Calculated properties

We ran HSE06 on CaPt2ZnSn [P4/nmm] and found that its softest optical mode frequency at q = 0 (negative if unstable) is 45.09 cm⁻¹. When C2H4S2 [Pna21] (+0.75% shear strain between [010] and [100]) is calculated with HSE06+D3, the shear component of the stress tensor is 0.008 GPa. We ran r²SCAN on GaB4AsSb4 [Cm] and found that its formation energy per atom is 0.26 eV/atom. When HfGeO4 [Cm] is calculated with GGA-PBEsol (remark: doubtful: two programs disagree under PBEsol), the formation energy per atom is -2.48 eV/atom. We ran TM on TaTiPt2 [P4/mmm] and found that its density of states within about 0.2 eV of the Fermi energy is 1.101 states/eV per atom and its avg. Fermi velocity vF is 4.219 10⁵ m/s. Experimentally, C3H9In (P42/n) has a volume of 10.27 Å³/atom (100 K, diffraction). When C3H9In [P42/n] is calculated with PET-OMat-S+D3(BJ) (machine-learned potential), the atomic volume is 9.8 Å³/atom. We ran rVV10 on Pb4H6Cl10Si4 [P-1] (at 3 GPa) and found that its atomic volume is 20.8 Å³/atom. When SrAgAs [P-6m2] is calculated with rSCAN (remark: doubtful: it includes the strain energy of another functional's geometry), the formation energy per atom is -0.85 eV/atom. We ran HSE06 on Sr3WO6 [C2/m] (+1% biaxial strain in the (010) plane) and found that its longest center-to-vertex distance in the W coordination polyhedron is 1.934 angstrom and its lattice strain perpendicular to the (010) planes is -0.799 %. When VTe [Cmcm] (-1% biaxial strain in the (001) plane) is calculated with MACE-MPA-0+D3(BJ) (machine-learned potential), the strain energy Es is 1.300 meV atom⁻¹ and the mean in-plane stress (negative in compression) is -0.995 GPa. When Y2Mn3CoPb4 [P-4m2] is calculated with GGA-PBEsol (remark: not the ground state; doubtful: two programs disagree under PBEsol), the density of states within about 0.2 eV of the Fermi energy is 0.884 states/eV per atom and the spin polarisation near the Fermi level is 15.05 %. As measured, SiO2 (P42/mnm) has an optical gap of 8.75 eV (single crystal, 290 K, optical absorption threshold). When high cristobalite (SiO2) is calculated with HSE06@PBE, the calculated smallest direct gap is 7.181 eV. We ran MACE-MPA-0 (machine-learned potential) on SrZrTeO6 [P312] and found that its atomic volume is 15.6 Å³/atom. We ran MEAM (force field) on Pt5Ni7 [C222] and found that its ΘD (elastic) is 322.1 K. When C9H5N [P-1] (at 1 GPa) is calculated with SCC-DFTB+LJ (tight binding), the calculated E_gap is 3.65 eV. When VWSe3Te [C2/m] is calculated with rev-vdW-DF2, the atomic volume is 21.9 Å³/atom. We ran r²SCAN on Pt3Ge [Imma] and found that its a-axis lattice constant is 5.632 angstrom, its b is 8.021 angstrom, its unit cell dimension c is 5.436 angstrom, its ρ_calc is 17.80 g/cc and its mean nearest-neighbour distance is 2.471 angstrom. We ran r²SCAN on TaVSi6C8 [Pm] (-3% uniaxial strain along [100]) and found that its longest center-to-vertex distance in the Ta coordination polyhedron is 2.105 angstrom and its average Poisson strain is 0.563 %. We ran LAK on TiTa2Mo [Pm-3m] and found that its density of states within about 0.4 eV of the Fermi energy is 1.269 states/eV per atom. We ran GGA-PBEsol on Fe2Co2Ni5Au3 [Cm] and found that its a-axis lattice constant is 7.240 angstrom, its b is 7.460 angstrom, its unit cell dimension c is 5.748 angstrom, its ρ_calc is 12.55 g/cc, its mean nearest-neighbour distance is 2.480 angstrom and its angle β between the conventional lattice vectors a and c is 108.3 °. We ran GGA-PBEsol on Ce2MnIr2 [C2/m] and found that its formation energy per atom is -0.44 eV/atom. When CsYMnCl6 [P-31c] is calculated with BEEF-vdW (remark: doubtful), the hole conductivity effective mass (directional harmonic mean) is 4.939 m₀. When Rh2Pd2SbAs [P4mm] (+1% uniaxial strain along [110]) is calculated with GGA-PBEsol, the density of states within about 0.2 eV of the Fermi energy is 0.157 states/eV per atom, the strain energy Es is 0.933 meV atom⁻¹ and the uniaxial stress σ (positive in tension) is 1.795 GPa. We ran r²SCAN on HfMoO5 [Amm2] (at 2 GPa) (remark: doubtful: the average over energy may be far from the value at the Fermi level itself, and can even change the other way) and found that its density of states within about 0.2 eV of the Fermi energy is 0.341 states/eV per atom.